Computed values

C5N4 [R3c], +1% biaxial strain in the (11-20) plane / r2SCAN+D3(BJ) (remark: doubtful: two programs disagree under rev-vdW-DF2) / hole mass (harmonic mean over directions): 2.812 m_e
Ba2 H3 In3 Sn3 Sr1 [R3] / PBEsol / formation energy: -0.48 eV per atom
S1 Se5 Ti2 V1 [P3m1], shear strain of +3% between the [11-20] and [1-100] directions / rev-vdW-DF2 / density of states within about 0.2 eV of the Fermi level: 0.411 states/eV per atom / spin polarisation near the Fermi level: 27.66 % / largest spin moment on one atom: 1.084 μB / energy relative to the unstrained cell: 2.302 meV/atom / shear stress: 1.245 GPa
cubic perovskite PbSnO3 [Pm-3m] / GW (G0W0 from r2SCAN) / calculated band gap: 2.96 eV [lab value: PbSnO3 (Fd-3m): band gap 2.8 eV (powder, UV-vis diffuse reflectance)]
ZrRuFeAl [F-43m] / r2SCAN / formation energy: -0.42 eV per atom
W1 Zn2 Zr5 [I4/mmm] / HSE06 / volume: 19.8 Å³ per atom
Al7 Co1 Cu6 [P2/m], +0.75% (001) biaxial strain / HSE06 / calculated band gap: 0.00 eV
Nb2 V2 W1 [R-3m], with the lattice vectors of V2WMn2 / MACE-MPA-0 (machine-learned potential) / bulk modulus: 407 GPa
Se6 Te4 Zr5 [P-3m1] / r2SCAN+rVV10 / volume: 27.7 Å³ per atom
Ir3Ni3Ge2Si2 [Cm] / HSE06 / calculated band gap: 0.00 eV
In4 Ni3 Sn1 [P4mm] / optB88-vdW / volume: 19.0 Å³ per atom
Ni1 Rh1 Ta5 V1 [Pmm2] / r2SCAN / density of states within about 0.2 eV of the Fermi level: 0.735 states/eV per atom